compound & symmetry & system & method & remark & result & measured \\
\hline
KLaHf$_2$O$_6$ & P4/mmm & - & PW91 & doubtful & orientationally averaged effective hole mass (harmonic average) 1.624 m0 & - \\
CuF$_2$ & Pbca & -0.5% [100] uniaxial strain & LDA+U & - & largest on-site spin moment 0.775 Bohr magnetons; strain energy E$_s$ 0.074 meV atom⁻¹; σ$_{uniaxial}$ (tensile > 0) -0.460 GPa & unstrained CuF2 (monoclinic distorted rutile, P21/c): ordered moment 0.75 μB (for Cu, neutron powder diffraction) \\
cubic Laves phase MgCu$_2$ & - & -0.75% (111) biaxial strain & DFT (PBEsol) & - & electronic density of states near the Fermi level (within about 0.2 eV) 0.406 states/eV per atom; strain energy E$_s$ 1.086 meV atom⁻¹; average in-plane stress (tensile positive) -1.537 GPa & - \\
PdAu$_2$In$_3$ & R3m & external pressure of 8 GPa & r2SCAN meta-GGA & - & lattice constant a 4.437 angstrom; length of lattice vector c 21.71 angstrom; mass density 11.37 g/cm^3; mean NN distance 2.671 angstrom; minimum first-shell coordination distance d$_{min}$ of In 2.640 angstrom; maximum distance from In to its first-shell neighbors 3.282 angstrom & - \\